compound	space group	case	measured	theory	remark	result
V₅W₂Cr(100)	I4/mmm	10.6 Å film	-	DFT-r2SCAN	-	surface energy 3.0 J/m2
Al2YBiO6	Cm	-	-	MS1	doubtful: it includes the strain energy of another functional's geometry	formation energy -2.7 eV/atom
AgAl	P4/nmm	(100) surface, 7.1 Å film	-	DFT-PBEsol	-	work function 4.1 eV
NaCoF₃(110)	Cmcm	5.7 Å film	-	PBEsol+DMFT	-	largest lasting moment of a d shell in the paramagnet 2.928 μB; largest instantaneous moment of a d shell 2.942 μB
Hf₃ZrNi₄Ga₂BiSb	C2	-	-	PET-OMat-S (machine-learned potential)	-	formation energy -0.6 eV/atom
Ir2AuZn3	C2/m	Ga substituting for Zn (8-fold site), 1 in 12	-	PET-OMat-S (machine-learned potential)	-	substitution energy -0.3 eV
Ag₂SiS₃	Cmc2₁	-	-	DFT-PBEsol	-	hole mass (harmonic mean over directions) 0.759 m_e; median energy of the optical transitions 5.107 eV
SrH₂O₂	Pnma	-	-	rMS-RPBEl	-	computed widest gap near the Fermi level 4.787 eV; computed gap between filled and empty levels 4.787 eV
MgCd₂ZnSe₄	P4̄2m	neutral Se vacancy (V(Se)), 32-atom cell	-	DFT-r2SCAN	-	mean outward shift of the defect site's first shell of neighbours -0.213 Å; largest shift of a host atom 0.724 Å
rhombohedral LAO	R3̄c	-	band gap 5.6 eV (single crystal, optical measurement)	PBE0	-	computed widest gap near the Fermi level 6.260 eV; computed gap between filled and empty levels 6.260 eV
ordered Zr₀.₆₂₅Ti₀.₃₇₅N	P4/mmm	-	-	DFT (LDA)	-	density of states within about 0.4 eV of the Fermi level 0.385 states/eV per atom
NbV₅Fe₂	I4/mmm	-	-	DFT-HSE06	doubtful: it includes the strain energy of another functional's geometry	formation energy 0.2 eV/atom